compound; space group; case; experimental value; functional; result
TaFeB₃; Cmcm, no. 63; -; -; DFT-r2SCAN; net magnetic moment 0.0 μB/atom
LiNb13O33; C2/m; -; -; DFT-r2SCAN; formation energy -2.9 eV/atom
osarsite (OsAsS); -; -; band gap 1.3 eV (powder, 300 K, optical); DFT-HSE06; theoretical band gap 1.9 eV
Sn(OH)N; Cmc21; (010) surface; -; r2SCAN+rVV10; ionization energy 4.8 eV
Zr2Co2SnTe; R3m; (11-20) surface, no spin; -; r2SCAN+rVV10; work function 4.0 eV
rock-salt BaO; Fm-3m; carriers: electrons; -; a model fitted to full electron-phonon transport (PBEsol, on bands fitted to HSE06's); best power factor with electrons, as a mean over directions, by a model fitted to full matrix elements 5.9 μW/(cm K²)
D0a TiCu₃; -; -; -; DFT-r2SCAN; "spin polarisation of the current, negative for the minority spin 0.00 %; lowest plasma frequency of any direction 3.13 eV; highest plasma frequency of any direction 4.57 eV; resistivity times mean free path 12.0 10⁻¹⁶ Ω m²; resistivity times mean free path, along the best axis 7.9 10⁻¹⁶ Ω m²; resistivity times mean free path, along the worst axis 17.3 10⁻¹⁶ Ω m²"
Zn₂Sn₃Te₅; R3m, no. 160; temperature: 600, bands: hse06, carriers: electrons, doping: 19; -; strained cells' levels (r2SCAN, without spin-orbit coupling); electrons' deformation potential 3.5 eV
BeSiN₂; P-4m2, no. 115; -; -; DFT-HSE06; theoretical least direct gap 4.92 eV
Zr₆PtPb; Pm-3, no. 200; -; -; anisotropic Eliashberg theory in r2SCAN; superconducting temperature by anisotropic Eliashberg theory in r2SCAN 6.1 K
rock-salt SnP; Fm-3m, no. 225; (311) slab; -; DFT-PBEsol; work function 4.6 eV
MnAg₃; I4/mmm, no. 139; -; -; DFT-r2SCAN; formation energy 0.0 eV/atom